Computed values

When Ca2LaNbO6 (C2/m) is calculated with MACE-MPA-0 (machine-learned potential), the formation energy is -3.14 eV atom⁻¹. We ran r2SCAN on tetragonal Al6TiZr (#123) and found that its volume is 16.3 A^3/atom. When YCu2Al3 (P6/mmm) is calculated with HSE06 (remark: without LO-TO splitting), the ω_max(Γ) is 459 cm⁻¹. We ran TASK on monoclinic Ag2In2Se3Te (#5) and found that its conduction-band effective mass is 0.12 m0. When rhombohedral As2SnZn (#160) is calculated with AM05, the near-Fermi-level density of states (DOS, window half-width ≈ 0.2 eV) is 0.070 states/eV per atom. When cubic Rh7Ru (#225) is calculated with PBEsol, the isotropic aggregate VP is 6.542 km/s, the polycrystalline transverse sound velocity is 3.761 km/s and the elastic-constant Debye temperature TD is 522.6 K. When rhombohedral CsF6I (#166) is calculated with SevenNet-0 (machine-learned potential) (remark: without LO-TO splitting), the ω_max(Γ) is 571 cm⁻¹. When anatase HfO2 (at 12 GPa) is calculated with PET-OMAD-S (machine-learned potential) (remark: without LO-TO splitting), the ω_max(Γ) is 699 cm⁻¹. In experiments on HfO2 (P21/c) at ambient pressure, the highest zone-centre phonon is 773 cm⁻¹ (Raman scattering). When monoclinic N2OSiTi (#9) is calculated with PBEsol, the G_Hill is 44.19 GPa, the VRH Young's modulus is 116.6 GPa, the Poisson's ratio (Voigt–Reuss–Hill average) is 0.319, the isotropic aggregate VP is 7.675 km/s and the polycrystalline transverse sound velocity is 3.957 km/s. We ran GFN1-xTB (tight binding) on trigonal AlGa2P3 (#156) ((0001) biaxial strain, ε = +1%) and found that its strain-induced change in total energy is 2.030 meV/atom and its mean biaxial stress (tension positive) is 1.456 GPa. When rhombohedral Si5Sn3 (#160) is calculated with BLYP, the formation energy is 0.19 eV atom⁻¹. When hexagonal HfOsP (#189) (fixed TiOsP cell) is calculated with HSEsol, the calculated electronic band gap is 0.00 eV. In experiments on unstrained HfOsP (Fe2P type, P-62m), the band gap is 0 eV (a metal, no gap).